Calculated properties

| Crystal | Symmetry | System | Theory | Remark | Result | measured |
|---|---|---|---|---|---|---|
| orthorhombic ordered In0.5Ga0.5P | Pmn21, No. 31 | (1 1 0) slab, 7.1 Å thick film | PBE+D3(BJ) | - | electron affinity 3.38 eV | - |
| Sb | - | (0001) film, about 15 Å thick, with Bi for the outermost Sb | DFT-LDA | - | work function 4.12 eV | - |
| beta-tin elemental silicon | I41/amd, No. 141 | (0 0 1) slab, 5.3 Å thick film | BLYP | - | work function 3.64 eV | Si (Fd-3m): work function = 4.85 eV (single crystal, (001) face, 2x1 reconstructed clean surface) |
| monoclinic ordered Mg0.25Zn0.75O | Cm, No. 8 | - | GGA-PBEsol | - | lattice constant a 11.80 Å; lattice constant b 3.255 Å; lattice constant c 5.609 Å; density 4.980 g/cm³; mean distance to the nearest neighbour 1.969 Å; β of the conventional cell 118.4 ° | - |
| trigonal ordered InAs0.5Sb0.5 | P3m1, No. 156 | neutral antisite antimony on the arsenic sublattice, 36-atom cell, chemical potentials of the pure elements | GGA-PBE | - | defect formation energy 0.19 eV | - |
| tetragonal ordered InP0.5As0.5 | I-42d, No. 122 | (1 1 0) slab, 6.3 Å thick film | GGA-PBEsol | - | mean distance to the nearest neighbour 2.554 Å; distance between the film's outermost nuclei 4.829 Å; shortest distance between two atoms 2.512 Å | - |
| hexagonal Fe1 In2 Mn1 O6 | P-6m2, No. 187 | neutral vacant indium site, 30-atom supercell | GGA-PBEsol | - | mean outward shift of the defect site's first shell of neighbours 0.294 Å; largest shift of a host atom 0.362 Å | - |
| hexagonal Al1 Sc3 | P63/mmc, No. 194 | - | SevenNet-0 (machine-learned potential) | - | volume 21.9 Å³ per atom | - |
| monoclinic ordered SnS0.5Te0.5 | Cm, No. 8 | (0 1 0) slab, 8.5 Å thick film | PET-OMat-S (machine-learned potential) | - | surface energy 0.14 J/m² | - |
| monoclinic O3 Pb1 S3 Sb2 | Cm, No. 8 | - | r²SCAN | - | calculated band gap 2.25 eV | - |
| monoclinic CDA | P21/m, No. 11 | - | GGA-PBEsol | - | volume 15.6 Å³ per atom | CsH2AsO4 (Fdd2): volume = 15.72 Å³/atom (diffraction) |
| trigonal C3 Ge1 Si3 Sn1 | P3m1, No. 156 | - | DFT-LDA | without LO-TO splitting | top optical phonon 821 cm⁻¹ | - |
| delta′-Ti2N | I41/amd | (001) surface, 4.4 Å film | PET-OMAD-S (machine-learned potential) | - | surface energy 1.80 J/m² | - |
| monoclinic Ni1 Pd1 | C2/m, No. 12 | (1 0 0) slab, 17.1 Å thick film | GGA-PBEsol | - | mean distance to the nearest neighbour 2.505 Å; distance between the film's outermost nuclei 15.06 Å; shortest distance between two atoms 2.428 Å | - |
| hexagonal Hf1 S4 W1 | P-6m2, No. 187 | - | rev-vdW-DF2 | doubtful | density of states within about 0.4 eV of the Fermi level 0.152 states/eV per atom | - |
| monoclinic O5 Ta1 V1 | P21/m, No. 11 | (0 1 0) slab, 3.7 Å thick film | GGA-PBEsol | - | electron affinity 5.04 eV | - |
| trigonal Mo1 Se1 Te1 | P-3m1, No. 164 | 2D slab, N = 2 layers | RPBE | - | calculated band gap 1.02 eV | - |
| Co2GaAl | - | (110) film, about 8 Å thick, with In for the outermost Al | GGA-PBEsol | doubtful: the average over energy may be far from the value at the Fermi level itself, and can even change the other way | density of states within about 0.2 eV of the Fermi level 0.798 states/eV per atom | - |
| 3C-SiC | F-43m | (110) surface, 20.0 Å film, hydrogen-capped | GGA-PBEsol | - | distance between the film's outermost nuclei other than H 18.50 Å; shortest distance between two atoms other than H 1.871 Å | - |
| wurtzite CdTe | P63mc | (11-20) surface, 9.2 Å film | PBE0@PBE | - | calculated smallest direct gap 2.972 eV | CdTe (P63mc): band gap = 1.47 eV (film, UV-Vis absorption) |
| BaSrHf2O6 | P4/mmm | - | GGA-PBEsol | doubtful | energy of formation -3.48 eV per atom | - |
| LiPd2Sn | Fm-3m | Co substituting for Pd, 1 in 16 | r²SCAN | - | density of states within about 0.4 eV of the Fermi level 0.356 states/eV per atom; spin polarisation near the Fermi level 1.28 %; net spin moment of the cell 1.955 μB; largest spin moment on one atom 1.757 μB | - |
| YMn6Si4Ge2 | P6/mmm | - | r²SCAN | - | density of states within about 0.4 eV of the Fermi level 0.361 states/eV per atom; spin polarisation near the Fermi level -17.87 %; largest spin moment on one atom 2.347 μB | - |
| cubic niobium metal | Im-3m, No. 229 | (0 0 1) slab, 19.6 Å thick film | GGA-PBEsol | - | density of states within about 0.2 eV of the Fermi level 1.294 states/eV per atom | - |
| monoclinic Be5 O6 Zn1 | Cm, No. 8 | neutral vacant oxygen site (site 1 of 6), 36-atom supercell | r²SCAN | - | calculated widest gap near the Fermi level 3.305 eV; calculated gap between filled and empty levels 3.305 eV | - |
| monoclinic Al1 Ga1 Se3 | Cm, No. 8 | - | GGA-PBEsol | - | calculated smallest direct gap 0.953 eV | - |
| rhombohedral bismuth(III) telluride | R-3m, No. 166 | 2D slab, 1 ML | r2SCAN+D3(BJ) | - | cleavage energy 0.32 J/m² | - |
| rock-salt TiN | Fm-3m | (001) surface, 17.0 Å film | GGA-PBE | - | work function 2.94 eV | TiN (Fm-3m): work function = 3.74 eV (approximate value) |
| Zr2GeSiO8 | I-4 | neutral O vacancy (next to 1 Ge), 24-atom cell | GGA-PBEsol | - | largest shift of a host atom 0.344 Å | - |
| orthorhombic Ag2 Ge1 S3 | Cmc21, No. 36 | (1 0 0) slab, 17.5 Å thick film | PBEsol+D3(BJ) | - | ionization potential 5.61 eV | - |
| tetragonal Al1 Cu2 Ga1 Se4 | I-4, No. 82 | neutral antisite gallium on the aluminum sublattice, 40-atom cell, chemical potentials of the pure elements | DFT-LDA | doubtful: it includes the strain energy of another functional's geometry | defect formation energy 0.62 eV | - |
| magnesium metatitanate | - | thin (0001)-oriented layer, approx. thickness 9 Å, Sr instead of the outermost Mg | HSE03 | - | ionization potential 3.99 eV | - |